Calculated properties

According to BEEF-vdW, NaScO$_2$ (#194) has a mean atomic volume of 12 Å³/atom. Experimentally, NaScO2 (R-3m) has a volume of 11.77 Å³/atom (diffraction).

According to HSE06 hybrid DFT, Mg$_2$YPd$_2$ (#139) has a mean atomic volume of 20 Å³/atom.

According to HSE06 hybrid DFT, Mg$_4$Pt$_2$GaSi (#187) has a mean atomic volume of 17 Å³/atom.

According to r2SCAN+rVV10, TaNbPt4Al6 (I4/mmm) has a mean atomic volume of 15 Å³/atom.

At the r2SCAN+SOC level, CaB$_2$HfO$_6$ (#167) shows a mean atomic volume of 11 Å³/atom.

According to DFT-LDA, PdRh2Al3 (P-3m1) has a mean atomic volume of 13 Å³/atom.

According to HSE06 hybrid DFT, Cu3AsSe4 (I-42m) has a mean atomic volume of 22 Å³/atom.

According to r2SCAN meta-GGA, anatase TiO2 (I41/amd) has a mean atomic volume of 11 Å³/atom. When it is measured, the volume is 11.17 Å³/atom (diffraction).

At the r2SCAN meta-GGA level, BeZn$_3$S$_2$Se$_2$ (#38) shows a mean atomic volume of 20 Å³/atom.

At the GGA-PBEsol level, ZrTaNbSi$_6$ (#3) shows a mean atomic volume of 15 Å³/atom.

According to PET-MAD-S 1.6+D3(BJ) (machine-learned potential), Cd4MgSTe4 (R3m) has a mean atomic volume of 32 Å³/atom.

According to PET-OMAD-S (machine-learned potential), MgCd3S3Se (Cm) has a mean atomic volume of 25 Å³/atom.

At the PET-OMAD-S (machine-learned potential) level, Cs$_4$Ba$_3$SrBi$_4$ (#121) shows a mean atomic volume of 52 Å³/atom.

According to GGA-PBEsol, KLaGe$_2$O$_6$ (#44) has a mean atomic volume of 11 Å³/atom.

According to DFT-LDA, CdSn2Br6 (C2/m) has a mean atomic volume of 28 Å³/atom.

At the optB88-vdW level, Hf$_2$SbAsBi$_2$ (#99) shows a mean atomic volume of 26 Å³/atom.

At the HSE06 hybrid DFT level, TiPd$_2$Zn (#139) shows a mean atomic volume of 15 Å³/atom.

According to PET-OMat-S (machine-learned potential), Ta2W2Co (I4/mmm) (remark: not the ground state) has a mean atomic volume of 16 Å³/atom.

According to GGA-PBEsol, TiV5 (C2/m) has a mean atomic volume of 13 Å³/atom.

According to PET-MAD-S 1.6 (machine-learned potential), YZrSb (#129) has a mean atomic volume of 26 Å³/atom.

At the PET-MAD-S 1.6 (machine-learned potential) level, Heusler LiAg$_2$In shows a mean atomic volume of 18 Å³/atom. As measured, it has a volume of 17.72 Å³/atom (diffraction).

At the GGA-PBEsol level, BaNiPF (#129) ((001) in-plane biaxial strain of +0.8%) shows a mean atomic volume of 18 Å³/atom.

According to DFT-LDA, Ga$_3$NAs$_2$ (#119) ((001) in-plane biaxial strain of +1.5%) has a mean atomic volume of 18 Å³/atom.

According to PBEsol+D3(BJ), ordered Cd$_{0.25}$Zn$_{0.75}$S (#215) has a mean atomic volume of 20 Å³/atom.

According to PET-OMat-S (machine-learned potential), TiRh$_2$Al$_3$ (#123) ((001) in-plane biaxial strain of +0.75%) has a mean atomic volume of 15 Å³/atom.

At the HSE06 hybrid DFT level, SrMg$_2$P$_2$ (#139) shows a mean atomic volume of 23 Å³/atom.

At the r2SCAN meta-GGA level, Pb$_2$Sn$_2$SeS$_2$Te (#47) shows a mean atomic volume of 28 Å³/atom.

According to PET-OMAD-S (machine-learned potential), ordered Si$_{0.5}$Sn$_{0.5}$ (#51) ((001) in-plane biaxial strain of +3.6%) has a mean atomic volume of 27 Å³/atom.

At the HSE12+SOC level, AuNi$_2$Sn (#123) shows a mean atomic volume of 14 Å³/atom.

At the WC level, MgO (Fm-3m) (+1% uniaxial strain along [111]) shows a mean atomic volume of 9 Å³/atom. When unstrained MgO (Fm-3m) is measured, the volume is 9.34 Å³/atom (296 K, diffraction).

At the BEEF-vdW level, Heusler ScPd$_2$In (#225) shows a mean atomic volume of 18 Å³/atom.

According to r2SCAN meta-GGA, Pb$_4$S$_2$SeTe (#12) has a mean atomic volume of 29 Å³/atom.